## tetragonal Cu₂BeS₂ (I4̄2d, #122)
r2SCAN+rVV10 results
mass density: 4.25 g cm⁻³
ΔE vs. competing phases: 186 meV/atom
E_coh per atom: 4.10 eV atom⁻¹

## Li2GeTeO6 (P-31c)
DFT-r2SCAN results
net magnetization: 0.0 μB per atom

## monoclinic Cr₄F₁₁ (C2/c, #15)
DFT-r2SCAN results
largest site-resolved magnetic moment: 2.75 μB
magnetization: 0.00 T
magnetic energy difference ΔE = E_other − E_FM (lowest-energy other order): -95 meV per magnetic atom

## orthorhombic Cs₄SrS₃ (Cmc2₁, #36)
r2SCAN with spin-orbit coupling results
E_g (r2SCAN+SOC): 2.62 eV

## orthorhombic Ni₂SnS₄ (Cmmm, #65)
DFT-r2SCAN results
mean atomic volume: 18 Å³/atom

## hexagonal Co(OH)Cl (P6₃mc, #186)
r2SCAN+rVV10 results
mass density: 3.80 g cm⁻³
ΔE vs. competing phases: 23 meV/atom
E_coh per atom: 3.97 eV atom⁻¹

## hexagonal La₃Tm₃AuBi₂ (P6̄2m, #189)
DFT-r2SCAN results
mean atomic volume: 31 Å³/atom

## orthorhombic Ca₂FeGaO₅ (Ima2, #46)
r2SCAN+rVV10 results
mean atomic volume: 12 Å³/atom
expt.: Ca2FeGaO5 (Pnma): volume 12.31 Å³/atom (diffraction)

## NbBe2 (Fd-3m)
DFT-PBE results
net magnetization: 0.0 μB per atom

## KSnSb (P63mc)
HSEsol results
net magnetization: 0.0 μB per atom

## triclinic AuSnF₈ (P1, #1), NSP calculation
DFT-r2SCAN results
mass density: 5.56 g cm⁻³
E_coh per atom: 3.14 eV atom⁻¹

## In2ZrI6 (I4/m)
optB86b-vdW results
net magnetization: 0.0 μB per atom

## orthorhombic MgBe₂Se₃ (Cmc2₁, #36)
r2SCAN+rVV10 results
mean atomic volume: 20 Å³/atom

## orthorhombic Sc₂NiB₂ (Pmmm, #47)
DFT-PBE results
mean atomic volume: 12 Å³/atom

## tetragonal NaHoF₄ (sodium holmium tetrafluoride) (P4/nbm, #125)
r2SCAN+rVV10 results
mass density: 5.75 g cm⁻³

## tetragonal LiBiO₂ (P4̄2m, #111)
DFT-r2SCAN results
mean atomic volume: 15 Å³/atom
expt.: LiBiO2 (Ibam): volume 14.51 Å³/atom (diffraction)

## TiNi3Au2 (R3m)
DFT-r2SCAN results
B_0: 184 GPa

## trigonal ZnHfN₂ (P3m1, #156)
DFT-r2SCAN results
theoretical VBM–CBM gap: 2.6 eV

## cubic RbPN₂ (Fd3̄m, #227)
AFQMC on the volume (with the RPA's size correction and r2SCAN's curve) results
AFQMC equilibrium volume: 13.01 Å³/atom
AFQMC bulk modulus: 183 GPa

## orthorhombic Cr₂O₃F₃ (Fdd2, #43)
r2SCAN+rVV10 results
net magnetization: 0.4 μB per atom

## monoclinic Cs₅Ni₂B₃O₁₀ (P2, #3)
r2SCAN+U results
mass density: 3.62 g cm⁻³
ΔE vs. competing phases: 127 meV/atom

## tetragonal Ca₃CoB (P4/nmm, #129)
DFT-r2SCAN results
heat of formation: -0.2 eV atom⁻¹

## tetragonal ZnBe₂N₂ (P4₂/nmc, #137)
DFT-HSE06 results
net magnetization: 0.0 μB per atom

## orthorhombic SrMgSnTe₄ (I222, #23)
r2SCAN+rVV10 results
net magnetization: 0.0 μB per atom